MACE-MPA-0 (machine-learned potential) gives HfZr4N5 (I4/m) a formation energy of -1.76 eV/atom.
PBEsol+D3 gives In4Se3S (P3m1) a formation energy of -0.55 eV/atom.
r2SCAN+rVV10 predicts that IrPtCu6 (P-6m2) (remark: doubtful: it includes the strain energy of another functional's geometry) has a formation energy of 0.01 eV/atom.
LAK gives dimanganese antimonide (P4/nmm) (ferromagnetic order) (remark: doubtful: it includes the strain energy of another functional's geometry) a formation energy of 0.18 eV/atom. Experimentally, Mn2Sb (P4/nmm) has a formation enthalpy of -27 kJ/mol (give or take 0.015, at 298 K, by direct synthesis calorimetry).
GGA-PBE predicts that CoAgAl2 (P4/mmm) (remark: not the ground state) has a formation energy of -0.18 eV/atom.
GGA-PBE predicts that FeCoB2 (Amm2) has a formation energy of -0.35 eV/atom.
SCAN predicts that WSSe (P-3m1) (remark: doubtful: it includes the strain energy of another functional's geometry) has a formation energy of -0.66 eV/atom.
r2SCAN+rVV10 predicts that ScGeBi3S7 (P3m1) has a formation energy of -0.77 eV/atom.
DFT-LDA predicts that Hf3Ta3C4Ge2 (P3m1) has a formation energy of 0.00 eV/atom.
GGA-PBE gives MnPdGe (P-62m) (ferromagnetic order) a formation energy of -0.28 eV/atom.
GGA-PBE gives Re2S3Te (P3m1) (remark: doubtful: it includes the strain energy of another functional's geometry) a formation energy of -0.12 eV/atom.
DFT-LDA predicts that Hf2GeO6 (Immm) (remark: doubtful: it includes the strain energy of another functional's geometry) has a formation energy of -3.03 eV/atom.
DFT-LDA gives Ga2Al3P5 (R3m) a formation energy of -0.53 eV/atom.
SevenNet-0 (machine-learned potential) predicts that Nb2CN (Imma) has a formation energy of -0.76 eV/atom.
MACE-MPA-0 (machine-learned potential) gives MgMnSn2H6 (Amm2) a formation energy of 0.21 eV/atom.
GGA-PBEsol predicts that InGaO3 (R32) (remark: doubtful: it includes the strain energy of another functional's geometry) has a formation energy of -1.74 eV/atom.
revPBE gives ScYN2 (P3m1) a formation energy of -1.77 eV/atom.
GGA-PBEsol predicts that Cu2InAlO4 (C2/m) has a formation energy of -1.60 eV/atom.
r²SCAN predicts that Sr2TiSnO6 (I4/m) has a formation energy of -2.96 eV/atom.
GGA-PBE predicts that Li2NiZrS4 (P2/m) (remark: doubtful: it includes the strain energy of another functional's geometry) has a formation energy of -1.11 eV/atom.
GGA-PBEsol predicts that 3C-carborundum (F-43m) (remark: doubtful: it includes the strain energy of another functional's geometry) has a formation energy of -0.27 eV/atom. Experiment gives it a formation enthalpy of -65.3 kJ/mol (β, cubic, 298 K).
rev-vdW-DF2 gives InBN2 (Pmm2) a formation energy of -0.04 eV/atom.
PET-MAD-S 1.6 (machine-learned potential) predicts that Sn2GeSi (Cm) has a formation energy of 0.33 eV/atom.
PET-OMat-S (machine-learned potential) predicts that MoSiC2 (R3m) has a formation energy of 0.25 eV/atom.
GGA-PBE predicts that TiSnO4 (Pnc2) has a formation energy of -2.32 eV/atom.
BLYP gives TiMo3N4 (P2/m) a formation energy of -0.85 eV/atom.
SevenNet-0 (machine-learned potential) gives InAuO (P4/mmm) (remark: doubtful: it relaxed to a cell whose proportions differ from the given one's by over 8%) a formation energy of -0.07 eV/atom.
GGA-PBE predicts that La4BiSb (Cmcm) has a formation energy of -0.83 eV/atom.
GGA-PBEsol gives tungsten digermanide (I4/mmm) a formation energy of -0.03 eV/atom.
DFT-LDA gives cubic SrRuO3 (Pm-3m) (remark: doubtful: it includes the strain energy of another functional's geometry) a formation energy of -2.18 eV/atom.
DFT-LDA gives Ge3Si5 (Cm) (remark: doubtful: it includes the strain energy of another functional's geometry) a formation energy of 0.01 eV/atom.
GGA-PBE gives Al3Ga5O12 (P1) a formation energy of -2.19 eV/atom.